Simulation summary

GGA-PBEsol gives a germanium atom occupying a nitrogen lattice site (site 2 of 4) in α-Si3N4 (1 of 16 replaced) a calculated largest gap near EF of 1.407 eV and a calculated E_LUMO − E_HOMO of 0.000 eV. Measurements on undoped Si3N4 (P31c) find an optical gap of 5.6 eV (powder, diffuse reflectance edge).
PW91 gives a gallium atom occupying a germanium lattice site in PtGe2 (space group No. 58) (biaxial ε∥ = +1% on (100), 25% Ga) an electronic density of states near the Fermi level (within about 0.4 eV) of 0.451 states/eV per atom.